Computed values

1. OsFeSb3As (Pm), -3% uniaxial strain along [010]: PBE volume 19.9 Å³/atom
2. Pt3NiGe2Si2 (Pm): PBE volume 15.5 Å³/atom
3. Rb2CrSi3O9 (P1): r2SCAN magnetic moment 0.13 μB/atom
4. beta-brass (ZnCu): r2SCAN volume 12.5 Å³/atom [measured: volume = 12.77 Å³/atom (diffraction)]
5. ordered PbZr0.5Ti0.5O3 (P4mm), ε_biax = +2.4% in the (001) plane: PBEsol volume 13.6 Å³/atom
6. ZrPI, 2D sheet, strained +3% along both in-plane axes: HSE06@PBE theoretical band gap 2.68 eV
7. Co9PtNi2 (P4/mmm): PET-OMat-S (machine-learned potential) formation energy -0.01 eV/atom
8. ordered Zr0.25Ti0.75O2 (C222): WC electron effective mass 0.66 m_e
9. Mg6ZnS7 (R-3m), -1% uniaxial deformation along [0001]: PBEsol lattice constant a 3.655 Å, lattice constant c 61.84 Å, density 3.032 g/cm³, mean distance to the nearest neighbour 2.568 Å, shortest distance from Zn to its first shell of neighbours 2.531 Å, longest distance from Zn to its first shell of neighbours 2.531 Å
10. CoPt3Cu2 (P3m1), (11-20) plane strained biaxially by -4.5%, remaining dimensions unchanged: EAM (force field) energy relative to the unstrained cell 76.25 meV/atom, mean in-plane stress, positive in tension -22.91 GPa
11. SnWO5 (I4mm), in the VWO5 lattice: LAK theoretical smallest direct gap 2.942 eV
12. Ba2TiPbO6 (Amm2), -3% uniaxial deformation along [100]: HSE06 theoretical smallest direct gap 2.994 eV